First-principles data

1. PbSrZr2O6 (I-42m): MACE-MPA-0 (machine-learned potential) (remark: without LO-TO splitting) highest zone-center phonon 758 cm-1
2. ZB AsGa: PBE (remark: without LO-TO splitting) highest zone-center phonon 252 cm-1 [expt.: highest zone-centre phonon 269.1 cm⁻¹ (polycrystal, 295 K, micro-Raman)]
3. HfO8Sn3 (Pmmm, #47), ε_biax = +1.5% in the (010) plane: PBEsol (remark: without LO-TO splitting) highest zone-center phonon 740 cm-1
4. HfO8Ti2Zr (Pmm2, #25), uniaxial [001] strain of +1.2%: PBEsol (remark: without LO-TO splitting) highest zone-center phonon 687 cm-1
5. tetragonal PbTiO3 (P4mm): PBEsol (remark: without LO-TO splitting) highest zone-center phonon 653 cm-1 [expt.: highest zone-centre phonon 794 cm⁻¹ (tetragonal, single crystal, A1(LO3) mode, Raman)]
6. Li2O3Si (Cmc2_1, #36): r2SCAN (remark: without LO-TO splitting) highest zone-center phonon 1036 cm-1
7. Si (C2/m, #12): r2SCAN (remark: without LO-TO splitting) highest zone-center phonon 542 cm-1 [expt.: Si (Fd-3m): highest zone-centre phonon 523 cm⁻¹ (298 K, Raman scattering)]
8. YSc2AlN4 (I-4m2): PET-OMAD-S (machine-learned potential) (remark: without LO-TO splitting) highest zone-center phonon 629 cm-1
9. Ge2Si (I-4m2, #119), ε_biax = -1% in the (110) plane: GFN1-xTB (tight binding) (remark: without LO-TO splitting) highest zone-center phonon 333 cm-1
10. Al2GaInSe6 (Cm, #8): SevenNet-0 (machine-learned potential) (remark: doubtful: it relaxed to a cell whose proportions differ from the given one's by over 8%; without LO-TO splitting) highest zone-center phonon 381 cm-1
11. AlGaInP3 (Imm2, #44), ε_biax = -2% in the (001) plane: PBE (remark: without LO-TO splitting) highest zone-center phonon 431 cm-1
12. β-Li3O4P: r2SCAN (remark: without LO-TO splitting) highest zone-center phonon 1055 cm-1 [expt.: highest zone-centre phonon 1093 cm⁻¹ (powder, infrared absorption)]
13. 2H-SiC (P63mc), +2.4% biaxial strain in the (10-10) plane, other dimensions held: MEAM (force field) (remark: without LO-TO splitting) highest zone-center phonon 1179 cm-1 [expt.: unstrained SiC (3C (zinc blende), F-43m): highest zone-centre phonon 797.5 cm⁻¹ (292 K, FTIR reflectance)]
14. Li2MnN2 (P-3m1, #164), uniaxial [1-100] strain of -1.5%: r2SCAN (remark: without LO-TO splitting) highest zone-center phonon 697 cm-1
15. rock-salt PbTe (Fm-3m, #225), ε_biax = +2% in the (001) plane: PBEsol (remark: without LO-TO splitting) highest zone-center phonon 46 cm-1 [expt.: unstrained PbTe (rocksalt, Fm-3m): highest zone-centre phonon 31.46 cm⁻¹ (296 K, inelastic neutron scattering)]
16. I3La (P6_3/m, #176): revPBE+D3 (remark: without LO-TO splitting) highest zone-center phonon 122 cm-1